First-principles data

compound, symmetry, case, theory, remark, result, experiment
Mn2GeSe4, I-42m, -, DFT (r2SCAN), doubtful: it relaxed to a cell whose proportions differ from the given one's by over 8%, polycrystalline Poisson's ratio ν (Hill average) 0.313; longitudinal acoustic velocity (polycrystalline average) 3.313 km/s; transverse elastic wave velocity in the polycrystal 1.729 km/s; Debye temperature (elastic) 193.4 K, -
cubic Ca2AlNbO6, No. 225, -, DFT (LDA), -, G_VRH 115.1 GPa; VRH-averaged elastic modulus E 289.9 GPa; single-crystal elastic constant C11 371.9 GPa; single-crystal elastic constant C12 115.0 GPa; single-crystal elastic constant C44 107.0 GPa, -
tetragonal Zr2Sn, No. 140, -, DFT (r2SCAN), -, atomic volume 23 Å3/atom, -
rhombohedral BaNbSb2, No. 166, -, DFT (r2SCAN), -, density of states within about 0.2 eV of the Fermi energy 0.743 states/eV per atom; Fermi velocity averaged over the Fermi surface 2.929 10⁵ m/s, -
triclinic C24H12B2N4S4, No. 2, -, PBEsol+D3(BJ), -, calculated VBM–CBM gap 0.6 eV, -
C10H22MnN4O16P4, P-1, -, rVV10, -, lowest optical phonon frequency at Γ (imaginary shown as negative) 53.70 cm-1, -
karelianite (vanadium sesquioxide), -, -, MS-B86bl, -, atomic volume 10 Å3/atom, volume = 9.88 Å³/atom (diffraction)
tetragonal MnRu2Co, No. 139, -, SevenNet-l3i5 (machine-learned potential), not the ground state, ΔHf 0.1 eV atom⁻¹, -
CaIn2CdCl6, R3, -, PET-OMAD-S (machine-learned potential), -, ΔHf -1.4 eV atom⁻¹, -
tetragonal Pu2SOF2, No. 115, "P-4m2 ordering, 33% unlike pairs", HSE12, -, magnetic moment 1.7 μB/atom, -
hexagonal Ta5Ni, No. 194, -, OFR2, -, density of states within about 0.4 eV of the Fermi energy 0.900 states/eV per atom, -
tetragonal NbAl2Co, No. 139, magnetic moments reversed on every other (001) plane, DFT (r2SCAN), -, magnetic moment 0.0 μB/atom, -